DFT results

When Pb$_{3}$Zr$_{5}$ (P6$_{3}$/mcm) is calculated with PBE, the mean atomic volume is 24 Å^3/atom. In experiments on Pb3Zr5 (P63/mcm), the volume is 23.04 Å³/atom (diffraction).
When Al$_{3}$U (Pm$\bar{3}$m) is calculated with revTPSS, the mean atomic volume is 19 Å^3/atom. Experimentally, it has a volume of 19.23 Å³/atom (diffraction).